PBEsol gives ceria (CeO$_{2}$) (Fm$\bar{3}$m) (under +4.5% shear between [001] and [110]) (remark: without LO-TO splitting) a highest Γ-point phonon frequency of 436 cm⁻¹. As measured, unstrained CeO2 (cubic fluorite, Fm-3m) has a highest zone-centre phonon of 464 cm⁻¹ (ceramic, 300 K, Raman scattering).
LDA gives Sn3Ge2Si3 (P3m1) (at 1 GPa) an electronic DOS in a window of about ±0.2 eV centered on the Fermi energy of 0.184 states/eV per atom.
TM gives Na$_{2}$CdO$_{2}$ (I4/mmm) (remark: doubtful) a hole effective mass m$_{h}$* harmonically averaged over directions of 1.711 mₑ.
PET-OMat-S (machine-learned potential) predicts that TiMoN (P31m) has a shear modulus (VRH average) of 123.2 GPa, an aggregate Young's modulus Y (VRH) of 316.6 GPa, a C$_{11}$ of 415.4 GPa, a C$_{12}$ of 135.6 GPa, a C$_{13}$ of 179.8 GPa and a C$_{33}$ of 385.8 GPa.
r²SCAN+D3(BJ) gives Pt$_{5}$Se$_{6}$Te$_{4}$ (P3m1) a unit-cell parameter a of 3.876 Å, a c-axis length of 25.43 Å, a crystallographic density D$_{x}$ of 9.836 g cm⁻³, a mean distance to the closest neighbouring atom of 2.586 Å, a shortest bond length from Pt to its first coordination sphere of 2.552 Å and a d$_{max}$ from Pt to its first coordination shell of 2.643 Å.
HSE06 predicts that MgBiS$_{2}$I (C2/m) has an electron band mass of 0.37 mₑ.
PBEsol gives MgZnO2 (I-42d) an atomic volume of 11.8 Å³/atom.
GFN1-xTB (tight binding) gives TiNbSe$_{4}$ (P2/m) (biaxially strained by -1% in the (001) plane) (remark: doubtful: it relaxed to a cell whose proportions differ from the given one's by over 8%; without LO-TO splitting) a highest Γ-point phonon frequency of 297 cm⁻¹.